Within r2SCAN, a neutral At-on-Ag antisite in Ca2AgO6At [R3] (40-atom cell) is found to have a calculated largest energy gap near the Fermi level of 0.715 eV and a calculated energy of the lowest unoccupied state relative to the highest occupied state of 0.000 eV.
Within HISS, rhombohedral Ba3MoO6 [R-3] is found to have a calculated largest energy gap near the Fermi level of 4.468 eV and a calculated energy of the lowest unoccupied state relative to the highest occupied state of 4.468 eV.
F substituting for O in K4IrO4 [C2/m] (1 in 16) was studied in HSE06 (remark: doubtful), where its calculated largest energy gap near the Fermi level equals 1.946 eV, its calculated energy of the lowest unoccupied state relative to the highest occupied state equals 1.946 eV and its total spin magnetic moment of the cell equals 11 μ_B.
Within PBEsol, P_{Sn} in LiNbO3-type ZnSnO3 (site fraction 1/8) is found to have a calculated largest energy gap near the Fermi level of 0.996 eV and a calculated energy of the lowest unoccupied state relative to the highest occupied state of 0.000 eV. Measurements on undoped ZnSnO3 (R3c) find a band gap of 3.4 eV.
Ca_{Mo} in 2H-MoSe2 (doped with 12.5% calcium) was studied in SOGGA11-X (remark: doubtful), where its calculated largest energy gap near the Fermi level equals 0.910 eV, its calculated energy of the lowest unoccupied state relative to the highest occupied state equals 0.910 eV and its total spin magnetic moment of the cell equals 2 μ_B. Measurements on undoped MoSe2 (2H, P63/mmc) find a band gap of 1.1 eV (indirect, bulk).
Within r2SCAN, neutral Se_{i} in tetragonal ZnAl2Se4 [P-42m] (calculated in a cell of 56 atoms) is found to have a calculated largest energy gap near the Fermi level of 2.121 eV and a calculated energy of the lowest unoccupied state relative to the highest occupied state of 2.121 eV. In the lab, undoped ZnAl2Se4 (I-4) shows a band gap of 3.52 eV (13 K, optical energy gap).
Within PBEsol0, orthorhombic Sr2CdO3 [Imm2] is found to have a calculated largest energy gap near the Fermi level of 3.524 eV and a calculated energy of the lowest unoccupied state relative to the highest occupied state of 3.524 eV.
Within DD-RSH-CAM, neutral v_{S} (site 2 of 2) in rhombohedral Zn7S4Se3 [R3] (calculated in a cell of 28 atoms) is found to have a calculated largest energy gap near the Fermi level of 3.166 eV and a calculated energy of the lowest unoccupied state relative to the highest occupied state of 3.166 eV.